Computed values

At the PBEsol+D3 level, Pb on the Ga site (Pb_Ga) in GaLaSrO4 (I4mm, No. 107) (substituted fraction x = 1/5) shows a theoretical widest gap near the Fermi level of 1.719 eV and a theoretical gap between filled and empty levels of 0.051 eV.

According to LDA, Bi on the S site (Bi_S) (3-fold site) in Sb2S3 (C2/m, No. 12) (substituted fraction x = 1/18) has a theoretical widest gap near the Fermi level of 0.321 eV and a theoretical gap between filled and empty levels of 0.000 eV. In experiments on undoped Sb2S3 (Pnma), the band gap is 1.7 eV (0 K).

According to revPBE+D3(BJ), a neutral Te interstitial in GaTeCl (Pnnm) (24-atom cell) has a theoretical widest gap near the Fermi level of 1.394 eV and a theoretical gap between filled and empty levels of 1.394 eV.

At the PBEsol+D3(BJ) level, a neutral Si-on-Ge antisite defect (Si_Ge) (site 1 of 2) in ordered Ge0.75Si0.25O2 (C2, No. 5) (24-site supercell) shows a theoretical widest gap near the Fermi level of 3.535 eV and a theoretical gap between filled and empty levels of 3.535 eV.

According to PBEsol, Ba on the Cs site (Ba_Cs) in Cs2FCl (R-3m, No. 166) (1 in every 14, with -1.2% equibiaxial strain parallel to (0001) in the ordered crystal's frame) has a theoretical widest gap near the Fermi level of 4.902 eV and a theoretical gap between filled and empty levels of 0.000 eV.

According to PBE, a neutral Rb vacancy in RbNiCl3 (P63/mmc) (30-atom cell) has a theoretical widest gap near the Fermi level of 1.034 eV and a theoretical gap between filled and empty levels of 0.000 eV.

At the PBEsol level, Cl on the O site (Cl_O) (6-fold site) in ordered SrZr0.5Ti0.5O3 (I4/m, No. 87) (substituted fraction x = 1/18) shows a theoretical widest gap near the Fermi level of 2.769 eV and a theoretical gap between filled and empty levels of 0.000 eV.

At the PBE level, a neutral Zn vacancy defect (Vac_Zn) (site 1 of 3) in ordered Mg0.2Hg0.2Zn0.6S (Cm, No. 8) (30-site supercell) (remark: doubtful: the moment doesn't fit the electron count, so bands are partly filled on this k-mesh) shows a theoretical widest gap near the Fermi level of 1.149 eV and a theoretical gap between filled and empty levels of 0.000 eV.

According to PBE0@PBE, S on the Te site (S_Te) in 2H-MoTe2 (substituted fraction x = 1/16) has a theoretical widest gap near the Fermi level of 1.712 eV and a theoretical gap between filled and empty levels of 1.712 eV. Experimentally, undoped MoTe2 (2H, P63/mmc) has a band gap of 1.0 eV (bulk, indirect).

At the HSE06@PBE level, a neutral Cl interstitial in Na2CdCl4 (Pbam) (28-atom cell) shows a theoretical widest gap near the Fermi level of 3.763 eV, a theoretical gap between filled and empty levels of 0.276 eV, a net spin moment of the cell of 0.999 μB and a largest spin moment on one atom of 0.222 μB.

At the PBEsol level, neutral O at an interstitial site (O_i) in ordered In0.75Ga0.25P (P-43m, No. 215) (32-site supercell) shows a theoretical widest gap near the Fermi level of 0.794 eV and a theoretical gap between filled and empty levels of 0.794 eV. When In0.75Ga0.25P (P63mc) is measured, the band gap is 1.6 eV (nanostructure, 10 K, photoluminescence assigned to band-to-band emission).

At the HSE06+D3(BJ) level, Cd2Zn2S3Se (P3m1) shows a theoretical widest gap near the Fermi level of 1.910 eV and a theoretical gap between filled and empty levels of 1.910 eV.